Simulation summary

Task: estimate the MACE-MPA-0 (machine-learned potential) result for AlSi2Se6 (C222) (remark: doubtful: it relaxed to a cell whose proportions differ from the given one's by over 8%).
Answer: formation energy -0.29 eV/atom

Q: What does PBE+U give for EuAl2Si2 (P-3m1) (under uniaxial strain of +1.5% in the [0001] direction)?
A: The net magnetic moment is 1.40 μB/atom.
Measurements on unstrained EuAl2Si2 (P-3m1) find a saturation moment per atom of 1.4 μB (single crystal, in a saturating field, 2 K, SQUID magnetisation).

Task: estimate the DFT (PBEsol) result for SbAsTa2O8 (P1).
Answer: lattice constant a 5.166 Å, lattice constant b 5.531 Å, lattice constant c 5.532 Å, density 7.303 g/cm³ and mean distance to the nearest neighbour 1.912 Å

Q: What does DFT (PBE) give for In2Sn5 (C2/m) (under uniaxial strain of +1% in the [100] direction)?
A: The density of states within about 0.2 eV of the Fermi level is 0.510 states/eV per atom.